DFT results

| formula | symmetry | system | functional | remark | result | experiment |
|---|---|---|---|---|---|---|
| Ru2AlGe (ruthenium aluminum germanide) | P4/mmm | - | LDA | - | volume per atom 13 Å3/atom | - |
| BeZn4S4Te | R3m | -1.2% [11-20] uniaxial strain | PET-MAD-S 1.6 (machine-learned potential) | - | min. optical phonon freq. at Γ (imag. as negative) 39.15 cm⁻¹ | - |
| RbCu2VS4 | Ama2 | +6.75% shear strain between [100] and [010] | HSE06 | - | computed lowest direct bandgap 2.265 eV; ΔE vs. the undeformed cell 2.057 meV atom⁻¹; shear stress τ 0.422 GPa | unstrained RbCu2VS4 (Ama2): band gap = 1.45 eV (optical measurement) |
| intermetallic Au2Al | Fm-3m | - | HSE12s | - | computed VBM–CBM gap 0.0 eV | Au2Al (phase not stated): band gap = 0 eV (metallic, no gap) |
| TiVAlN (titanium vanadium aluminum nitride) | P-6m2 | using the TiTaAlN cell parameters | LDA | - | computed VBM–CBM gap 0.0 eV | - |
| In2GaAsBi2 | Imm2 | - | PBEsol | metallic, and in good metals electrons carry most of the heat; the lattice part leaves out scattering by electrons, so may be too high | min. optical phonon freq. at Γ (imag. as negative) 23.89 cm⁻¹; mean κ_lat (T = 300 K) 3.088 W/(m·K); mean phonon thermal conductivity κph at 300 K, excluding phonon-isotope scattering 3.091 W/(m·K) | - |
| ordered TaSi0.5Ge1.5 | Cm | using the Mo2SiGe3 cell parameters | SCAN | - | near-Fermi-level density of states (DOS, window half-width ≈ 0.2 eV) 0.250 states/eV per atom | - |
| ordered In0.5Ga0.5N | P-4m2 | - | r2SCAN | - | mean κ_lat (T = 300 K) 94.68 W/(m·K); lattice thermal conductivity perpendicular to the c axis at 300 K 104.3 W/(m·K); mean phonon thermal conductivity κph at 300 K, excluding phonon-isotope scattering 101.7 W/(m·K) | - |
| Ca2AuO2I | R-3m | - | PBEsol | - | static refractive index n(0) averaged over directions 2.186; birefringence Δn (ne − no) -0.023 | - |
| ordered AlP0.6As0.4 | Imm2 | - | r2SCAN | - | polycrystalline P-wave velocity 7.176 km/s; transverse elastic wave velocity in the polycrystal 4.106 km/s; Debye temperature ΘD from the average sound velocity 489.2 K | - |
| ZrSnSeTe3 | P3m1 | - | r²SCAN+SOC | - | computed VBM–CBM gap 0.0 eV | - |
| Mg3V2O8 | Cmce | +1.5% biaxial strain in the (100) plane | LDA | - | volume per atom 11 Å3/atom | - |
| CdPbO3 (cadmium lead oxide) | R-3 | - | LDA | - | volume per atom 14 Å3/atom | - |
| AlBiS2 (aluminum bismuth sulfide) | P2/c | - | PET-OMat-S (machine-learned potential) | - | enthalpy of formation -0.7 eV per atom | - |
| scandium oxide | Pbcn | - | PBEsol | without LO-TO splitting | top zone-centre optical mode 633 cm⁻¹ | Sc2O3 (Ia-3): highest zone-centre phonon = 669 cm⁻¹ (powder, Raman) |
| BaAgBiSe3 (barium silver bismuth selenide) | P21/m | - | MACE-MPA-0+D3(BJ) (machine-learned potential) | - | B0 39 GPa | - |
| Ga2B4As3N3 | P3m1 | - | PBEsol | - | computed VBM–CBM gap 0.0 eV | - |
| intermetallic W2TiAl | P42/mmc | - | PET-OMAD-S (machine-learned potential) | - | B0 194 GPa | - |
| RbScC2O6 | R-3 | - | MACE-MPA-0 (machine-learned potential) | - | enthalpy of formation -2.3 eV per atom | - |
| ScAgHfS4 (scandium silver hafnium sulfide) | Imma | using the ScAgTiS4 cell parameters | HSEsol | - | computed lowest direct bandgap 1.109 eV | - |
| NbVTa2 | Fm-3m | - | r2SCAN | - | near-Fermi-level density of states (DOS, window half-width ≈ 0.2 eV) 1.520 states/eV per atom; average Fermi velocity 4.663 10⁵ m/s; direction-averaged Drude plasma frequency 7.999 eV; product of resistivity and electron mean free path, averaged over directions 4.258 10⁻¹⁶ Ω m² | - |
| intermetallic Mg2Y | I4/mmm | - | revTPSS | - | enthalpy of formation -0.1 eV per atom | Mg2Y (P63/mmc): formation enthalpy = -42.61 kJ/mol (calorimetry) |
| ordered Cd0.25Hg0.25Zn0.5S | P-42m | sheared by +5.4% between the [110] and [001] axes | PBEsol | without LO-TO splitting | top zone-centre optical mode 304 cm⁻¹ | - |
| AgHg2AlSe4 (silver mercury aluminum selenide) | I-42m | - | SOGGA | - | min. optical phonon freq. at Γ (imag. as negative) 19.94 cm⁻¹ | - |